DFT results

Q: What does PBEsol give for 3R-silver indium oxide ((0001)-plane biaxial strain: +3%)?
A: The volume is 15.2 Å³/atom.
As measured, unstrained AgInO2 (R-3m) has a volume of 14.63 Å³/atom (diffraction).

Task: estimate the PBE+D3(BJ) result for CdZnS2 [P-4m2].
Answer: calculated smallest direct gap 1.610 eV

Task: estimate the PET-OMAD-S (machine-learned potential) result for fcc palladium (P = 8 GPa).
Answer: shear modulus (Hill average) 42.95 GPa, Young's modulus (Hill average) 121.3 GPa, elastic constant C11 252.9 GPa, elastic constant C12 218.6 GPa, elastic constant C44 77.94 GPa and Poisson's ratio (Hill average) 0.412
In the lab, Pd (Fm-3m) at ambient pressure shows a C11 of 227.1 GPa (single crystal, 300 K), a C12 of 177.1 GPa (single crystal, 293 K, ultrasonic) and a C44 of 71.7 GPa (single crystal). In the lab, Pd (fcc (A1), Fm-3m) at ambient pressure shows a shear modulus of 43.44 GPa. In the lab, Pd (fcc, Fm-3m) at ambient pressure shows a Young's modulus of 112 GPa (298 K) and a Poisson's ratio of 0.39.

Task: estimate the PW91 result for perovskite KZnF3 [Pm-3m] (at 12 GPa).
Answer: volume 12.2 Å³/atom
In experiments on KZnF3 (Pm-3m) at ambient pressure, the volume is 13.29 Å³/atom (diffraction).

Q: What does r2SCAN give for Na2PtH4 [I4/mmm] (under biaxial strain of +2% in the (001) plane, other dimensions fixed)?
A: The energy relative to the unstrained cell is 2.032 meV/atom and the mean in-plane stress, positive in tension is 1.220 GPa.

Task: estimate the PBE+D3 result for wurtzite cadmium monosulfide [P63mc].
Answer: mean electron mass 0.13 m_e
When CdS (P63mc) is measured, the electron mass is 0.21 m_e (average weighted mass).

Q: What does SevenNet-l3i5 (machine-learned potential) give for sodium plumbite [I4/mmm]?
A: The elastic constant C44 is 11.07 GPa, the Poisson's ratio (Hill average) is 0.249, the longitudinal speed of sound in a polycrystal is 3.075 km/s, the transverse speed of sound in a polycrystal is 1.778 km/s and the elastic Debye temperature is 231.6 K.

Task: estimate the PBEsol result for CdCSe3 [R-3c] (remark: doubtful: the gap is so narrow that the bands may be inverted).
Answer: hole mass (harmonic mean over directions) 0.722 m_e

Task: estimate the PBEsol result for NiSi3P4 [I-42m] (-3% biaxial strain in the (001) plane).
Answer: energy relative to the unstrained cell 17.95 meV/atom and mean in-plane stress, positive in tension -5.681 GPa

Task: estimate the r2SCAN result for IrCu [P-6m2].
Answer: elastic constant C13 153.8 GPa, elastic constant C33 384.0 GPa, elastic constant C44 59.57 GPa, Drude plasma energy (mean over directions) 6.121 eV, Drude plasma energy (in the basal plane) 6.867 eV and Drude plasma energy (along c) 4.254 eV

Q: What does PBEsol give for HfZr3C4 [Pm-3m]?
A: The bulk modulus is 241 GPa.

Q: What does PET-OMAD-S (machine-learned potential) give for AlB2-type scandium diboride [P6/mmm] (P = 15 GPa) (remark: without LO-TO splitting)?
A: The top optical phonon is 852 cm-1.

Task: estimate the PET-OMAD-S (machine-learned potential) result for Pb [Fm-3m].
Answer: bulk modulus 39 GPa
In experiments on it, the bulk modulus is 43 GPa (300 K).

Task: estimate the PBEsol result for TiN [Fm-3m] (on the lattice of TiC).
Answer: density of states within about 0.2 eV of the Fermi level 0.442 states/eV per atom, mean Fermi velocity 6.818 10⁵ m/s, Drude plasma energy (mean over directions) 7.503 eV and resistivity times mean free path, ρλ (mean over directions) 6.183 10⁻¹⁶ Ω m²
Experimentally, unstrained TiN (Fm-3m) has a plasma energy of 7 eV.

Q: What does SevenNet-0 (machine-learned potential) give for CrB-type niobium monoboride [Cmcm] (+0.5% strain applied along the [010] axis) (remark: without LO-TO splitting)?
A: The top optical phonon is 578 cm-1.

Q: What does PET-OMAD-S (machine-learned potential) give for AgAl3 [Pm-3m]?
A: The energy of formation is 0.03 eV/atom.

Q: What does LAK give for Al3AsSb2 [P3m1] (-1.5% strain applied along the [0001] axis)?
A: The hole mass (harmonic mean over directions) is 0.222 m_e, the energy relative to the unstrained cell is 2.269 meV/atom and the uniaxial stress, positive in tension is -1.704 GPa.

Task: estimate the PBEsol result for Ta2CoNi [Pmmm] (at the lattice parameters of W2CoNi).
Answer: density of states within about 0.2 eV of the Fermi level 0.827 states/eV per atom, mean Fermi velocity 4.371 10⁵ m/s, Drude plasma energy (mean over directions) 6.522 eV and resistivity times mean free path, ρλ (mean over directions) 6.204 10⁻¹⁶ Ω m²

Q: What does PET-OMAD-S (machine-learned potential) give for hexagonal Na3Sb [P63/mmc] (remark: without LO-TO splitting)?
A: The top optical phonon is 196 cm-1.

Task: estimate the r2SCAN+rVV10 result for B2NP [Amm2].
Answer: mean electron mass 0.58 m_e

Q: What does r2SCAN give for HgTe [F-43m] (at 8 GPa)?
A: The lattice constant a is 6.278 Å, the density is 8.810 g/cm³, the mean distance to the nearest neighbour is 2.718 Å, the shortest distance from Te to its first shell of neighbours is 2.718 Å, the longest distance from Te to its first shell of neighbours is 2.718 Å and the change in volume is -13.07 %.
Experimentally, HgTe (coloradoite, F-43m) at ambient pressure has a density of 8.07 g/cm³ (natural mineral, specific gravity). Experimentally, HgTe (sphalerite, F-43m) at ambient pressure has a = 6.46 Å (298 K).

Task: estimate the PET-OMAD-S (machine-learned potential) result for alpha-magnesium dihydride [P42/mnm].
Answer: shear modulus (Hill average) 30.36 GPa, Young's modulus (Hill average) 76.58 GPa, elastic constant C11 70.96 GPa, elastic constant C12 44.66 GPa, elastic constant C13 33.29 GPa and elastic constant C33 124.4 GPa

Q: What does PBEsol give for CaCd2As2 [P-3m1]?
A: The calculated smallest direct gap is 0.274 eV.

Task: estimate the vdW-DF2 result for L12 TiIr3.
Answer: density of states within about 0.2 eV of the Fermi level 0.830 states/eV per atom, mean Fermi velocity 4.296 10⁵ m/s, shear modulus (Hill average) 127.2 GPa, Young's modulus (Hill average) 322.2 GPa, elastic constant C11 336.6 GPa and elastic constant C12 177.5 GPa

Q: What does PBEsol give for C15 HfMo2?
A: The volume is 17.5 Å³/atom.
In the lab, it shows a volume of 18.13 Å³/atom (diffraction).

Q: What does SCAN give for alpha-elemental tin (-2.4% uniaxial deformation along [110], cell otherwise fixed)?
A: The density of states within about 0.2 eV of the Fermi level is 0.073 states/eV per atom.

Q: What does TPSS give for fluorite-type cobalt disilicide?
A: The calculated band gap is 0.00 eV.

Task: estimate the LDA result for LiAg2Al [Fm-3m].
Answer: volume 14.6 Å³/atom
Experiment gives it a volume of 15.74 Å³/atom (diffraction).

Task: estimate the PBEsol result for L12 ScPd3 [Pm-3m].
Answer: phonon-limited resistivity at 300 K 11.4 μΩ cm

Task: estimate the rev-vdW-DF2 result for ScAgSe2 [P-3m1] ((0001)-plane biaxial strain: +0.75%).
Answer: mean electron mass 0.56 m_e

Q: What does PET-OMAD-S (machine-learned potential) give for anatase TiO2 [I41/amd] (at 2.5 GPa) (remark: without LO-TO splitting)?
A: The top optical phonon is 622 cm-1.
In experiments on TiO2 (anatase, I41/amd) at ambient pressure, the highest zone-centre phonon is 639 cm⁻¹ (powder, Raman).

Task: estimate the PET-OMat-S (machine-learned potential) result for Ti2NbC2N [I4mm].
Answer: lowest optical phonon at the zone centre (negative if imaginary) 191.8 cm⁻¹